Calculated properties

When Y (P63/mmc) is measured, the work function is 3.1 eV (photoelectric measurement). With WC, we obtain for hexagonal close-packed Y(10-11) (film thickness 10.9 Å) a work function of 3.19 eV.

Calculations on Nb2CN(11-20) (P3m1) (film thickness 8.1 Å) with PBEsol yield a work function of 3.90 eV.

Calculations on the (11-20) surface of Zr2InC MAX phase (P63/mmc) (5.0 Å film) with LDA yield a work function of 3.85 eV.

With r2SCAN, we obtain for the (11-20) facet of HfTiTaN3 (hafnium titanium tantalum nitride) (P3m1) (film thickness 9.2 Å) a work function of 3.39 eV.

Calculations on the (11-20) surface of TaNbC2 (P-6m2) (9.3 Å film) with PBEsol yield a work function of 4.16 eV.

With PW91, we obtain for LaCuSbO(100) (P4/nmm) (film thickness 4.1 Å) a work function of 4.22 eV.

With PW91, we obtain for S-site Cl (Cl_S) in a sheet of ordered Ta2Se0.5S0.5 (substituted fraction x = 1/4) (remark: doubtful) a work function of 3.76 eV.

With LDA, we obtain for intermetallic BaPtZnGa(11-20) (R3m) (film thickness 4.4 Å) a work function of 2.32 eV.

With PBEsol, we obtain for the (11-20) facet of Mo3CrN4 (molybdenum chromium nitride) (P-6m2) (film thickness 4.2 Å) (remark: doubtful) a work function of 4.15 eV.

With LDA, we obtain for Hf4CN2(100) (I4/mmm) (film thickness 4.5 Å) a work function of 3.15 eV.

Calculations on intermetallic Li2AuGa(110) (F-43m) (film thickness 10.9 Å) with PBE+rVV10L yield a work function of 3.95 eV.

With PBE, we obtain for the (10-10) surface of CoNi2Al3 (P-3m1) (7.0 Å film) a work function of 4.24 eV.

With PBE, we obtain for the (001) facet of Ta2NbSi6 (tantalum niobium silicide) (C222) (film thickness 13.1 Å) a work function of 4.34 eV.

With PBE, we obtain for intermetallic Zr2Ag(001) (I4/mmm) (film thickness 12.1 Å) a work function of 3.73 eV.

Calculations on B27 TiSi(100) (film thickness 9.8 Å) with LDA yield a work function of 3.28 eV.

With PBE, we obtain for the (100) facet of TaWN2 (tantalum tungsten nitride) (Imm2) (film thickness 8.8 Å) a work function of 4.45 eV.

With PBEsol, we obtain for the (001) facet of TiNiSi2 (titanium nickel silicide) (Pmmn) (film thickness 14.5 Å) a work function of 3.62 eV.

In experiments on MoC (phase not stated), the work function is 3.8 eV. With PBE, we obtain for the (10-10) facet of MoC (molybdenum carbide) (P6_3/mmc) (film thickness 10.0 Å) a work function of 4.57 eV.

Calculations on B1 LaSe(001) (film thickness 9.2 Å) with PBE yield a work function of 2.32 eV.

With PBEsol, we obtain for the (110) surface of MnFe2Co (P4mm) (3.9 Å film) a work function of 4.70 eV.

Calculations on a (001)-oriented film of intermetallic NiFe (~9 Å thick ({110} of the parent cubic lattice), outermost Fe replaced by Ru) with LDA yield a work function of 4.84 eV.

Calculations on B2 CaCd(110) (film thickness 13.3 Å) with RPBE yield a work function of 2.11 eV.

With PBEsol, we obtain for intermetallic Au2InSn(100) (Pmn2_1) (film thickness 4.0 Å) a work function of 4.33 eV.

With r2SCAN, we obtain for the (001) facet of Ag2Se (silver selenide) (P2_12_12_1) (film thickness 15.4 Å) a work function of 5.24 eV.

With LDA, we obtain for Cu-site Sb (Sb_Cu) in a sheet of SnCuO2 (tin copper oxide) (11.1% Sb substitution) (remark: doubtful) a work function of 5.11 eV.

Calculations on oP10-FeB4(010) (film thickness 7.9 Å) with PBE (remark: doubtful) yield a work function of 5.87 eV.

Calculations on a 2D sheet of CdCl2-type CoCl2 (1L) with vdW-DF-cx yield a work function of 6.12 eV.

With r2SCAN, we obtain for PtNiGeSi(010) (Pmc2_1) (film thickness 11.9 Å) a work function of 4.68 eV.

With PBE, we obtain for the (110) surface of WGeSi (I4mm) (4.6 Å film) a work function of 4.49 eV.

With r2SCAN, we obtain for the (001) surface of LiCoAs (P4/nmm) (6.1 Å film) a work function of 3.02 eV.

Calculations on the (101) facet of RuNiSi4 (ruthenium nickel silicide) (P4/mmm) (film thickness 6.4 Å) with PBE yield a work function of 5.16 eV.

Calculations on intermetallic Mn3Ir(0001) (P6_3/mmc) (film thickness 8.0 Å) with PBE (remark: doubtful) yield a work function of 4.99 eV.